First-principles data

When cadmium germanium diarsenide in Amm2 (+2% (001) biaxial strain, out-of-plane dimension fixed) is calculated with PBE, the electronic density of states near the Fermi level (within about 0.4 eV) is 0.308 states/eV per atom, the strain-induced change in total energy is 6.784 meV/atom and the half-trace of the in-plane stress tensor (compression negative) is 1.929 GPa. When W4GaS8 in F-43m (+1.5% biaxial strain in the (001) plane) is calculated with PBE (remark: doubtful: the average over energy may be far from the value at the Fermi level itself, and can even change the other way), the electronic density of states near the Fermi level (within about 0.4 eV) is 0.373 states/eV per atom. We ran LDA on ordered Ta$_{0.5}$Nb$_{0.5}$N in P$\bar{6}$ and found that its electronic density of states near the Fermi level (within about 0.4 eV) is 0.095 states/eV per atom. We ran LDA on RhAg$_4$ in I4/m and found that its electronic density of states near the Fermi level (within about 0.4 eV) is 0.556 states/eV per atom. When Sn$_3$GeSi$_3$ in Cm is calculated with PBEsol, the electronic density of states near the Fermi level (within about 0.4 eV) is 0.084 states/eV per atom. When Cu$_3$O$_2$Se in P$\bar{6}$m2 (at 7.5 GPa) is calculated with PBEsol, the electronic density of states near the Fermi level (within about 0.4 eV) is 0.499 states/eV per atom. When Ba$_{10}$InAl$_{10}$Bi in Pmm2 (+0.8% biaxial strain parallel to (001)) is calculated with r2SCAN+SOC, the electronic density of states near the Fermi level (within about 0.4 eV) is 0.454 states/eV per atom. We ran PBE on Li$_2$Pd$_2$PtSN$_8$ in C2/m (applied [010]–[001] shear of +0.75%) and found that its electronic density of states near the Fermi level (within about 0.4 eV) is 0.569 states/eV per atom, its strain-induced change in total energy is 0.081 meV/atom and its shearing stress (τ) is 0.318 GPa. We ran PBE on HfCd$_2$ in P6$_3$/mmc and found that its electronic density of states near the Fermi level (within about 0.4 eV) is 0.958 states/eV per atom. We ran optB86b-vdW on HfNb5N6 in P-6m2 and found that its electronic density of states near the Fermi level (within about 0.4 eV) is 0.242 states/eV per atom. When Bi$_2$Sr$_2$CaCu$_2$O$_8$ in I4/mmm (at 1.5 GPa) is calculated with optB88-vdW, the electronic density of states near the Fermi level (within about 0.4 eV) is 0.164 states/eV per atom. We ran LDA (VWN) on MnFe$_2$Pt$_9$ in P4/mmm and found that its electronic density of states near the Fermi level (within about 0.4 eV) is 0.981 states/eV per atom, its spin polarization near E$_F$ is -19.96 % and its max. atomic spin moment m$_s$ is 3.661 Bohr magnetons. When PdNiGeSi in Pm (-2% uniaxial strain parallel to [100]) is calculated with r²SCAN, the electronic density of states near the Fermi level (within about 0.4 eV) is 0.276 states/eV per atom, the strain-induced change in total energy is 2.794 meV/atom and the tension-positive uniaxial stress is -3.160 GPa. When LaBi$_2$ in Cmce is calculated with PBE+D3(BJ) (remark: doubtful), the electronic density of states near the Fermi level (within about 0.4 eV) is 0.442 states/eV per atom. When CaIn$_2$ in P6$_3$/mmc is calculated with PBE, the electronic density of states near the Fermi level (within about 0.4 eV) is 0.208 states/eV per atom. We ran PBEsol on Co8Ge5Si3 in R3 and found that its electronic density of states near the Fermi level (within about 0.4 eV) is 0.468 states/eV per atom. We ran PBEsol on MgNi2-type TiCo$_2$ (+2% uniaxial strain parallel to [0001]) and found that its electronic density of states near the Fermi level (within about 0.4 eV) is 1.405 states/eV per atom, its spin polarization near E$_F$ is -10.68 %, its max. atomic spin moment m$_s$ is 0.437 Bohr magnetons, its strain-induced change in total energy is 4.720 meV/atom and its tension-positive uniaxial stress is 6.250 GPa. We ran WC on CoZn3 in P42/mnm and found that its electronic density of states near the Fermi level (within about 0.4 eV) is 0.383 states/eV per atom and its max. atomic spin moment m$_s$ is 0.001 Bohr magnetons. We ran LDA (VWN) on iron distannide in Fmmm and found that its electronic density of states near the Fermi level (within about 0.4 eV) is 0.640 states/eV per atom and its max. atomic spin moment m$_s$ is 1.738 Bohr magnetons. Measurements on FeSn2 (I4/mcm) find an ordered moment of 1.7 μB (for Fe, at 5 K). We ran PBEsol on WMo3C4 in P63/mmc (+1.2% biaxial strain in the (0001) plane) and found that its electronic density of states near the Fermi level (within about 0.4 eV) is 0.351 states/eV per atom, its strain-induced change in total energy is 6.157 meV/atom and its half-trace of the in-plane stress tensor (compression negative) is 7.887 GPa. We ran optB88-vdW on Ta$_3$CN$_2$ in C2/m (+1% uniaxial strain parallel to [100]) and found that its electronic density of states near the Fermi level (within about 0.4 eV) is 0.361 states/eV per atom. When ScBAs2 in Amm2 is calculated with TPSS, the electronic density of states near the Fermi level (within about 0.4 eV) is 0.242 states/eV per atom. We ran LDA on TiTa$_2$NbAl$_{12}$ in Pmmm (applied [010]–[001] shear of +4.5%) and found that its electronic density of states near the Fermi level (within about 0.4 eV) is 0.252 states/eV per atom. When Ta$_2$NbC$_3$ in Ima2 (at the lattice parameters of Ta$_2$NbN$_3$) is calculated with WC, the electronic density of states near the Fermi level (within about 0.4 eV) is 0.577 states/eV per atom. We ran r²SCAN on Ti$_6$C$_5$N in P$\bar{3}$m1 and found that its electronic density of states near the Fermi level (within about 0.4 eV) is 0.185 states/eV per atom. We ran PBE on ordered VSe$_{0.5}$Te$_{1.5}$ in P$\bar{3}$m1 (at the lattice parameters of W$_2$SeTe$_3$) and found that its electronic density of states near the Fermi level (within about 0.4 eV) is 0.535 states/eV per atom, its spin polarization near E$_F$ is -22.18 % and its max. atomic spin moment m$_s$ is 1.206 Bohr magnetons. We ran PBE on Zr$_2$PbSi$_3$ in C2/m and found that its electronic density of states near the Fermi level (within about 0.4 eV) is 0.337 states/eV per atom. We ran LDA on ZrPt7Si5Ge3 in Pm and found that its electronic density of states near the Fermi level (within about 0.4 eV) is 0.321 states/eV per atom. We ran optB88-vdW on ordered Ta$_{1.5}$Nb$_{0.5}$Se$_5$ in P4mm and found that its electronic density of states near the Fermi level (within about 0.4 eV) is 0.516 states/eV per atom. We ran optB88-vdW on MnFePtPd9 in P3m1 (on the lattice of MnFePtNi9) and found that its electronic density of states near the Fermi level (within about 0.4 eV) is 0.891 states/eV per atom, its spin polarization near E$_F$ is -0.34 % and its max. atomic spin moment m$_s$ is 3.519 Bohr magnetons. We ran PBE on PbLa$_2$Cu$_2$O$_6$ in I4/mmm and found that its electronic density of states near the Fermi level (within about 0.4 eV) is 0.204 states/eV per atom. We ran r2SCAN+rVV10 on Pb$_3$C$_2$Ge in Pm and found that its electronic density of states near the Fermi level (within about 0.4 eV) is 0.189 states/eV per atom.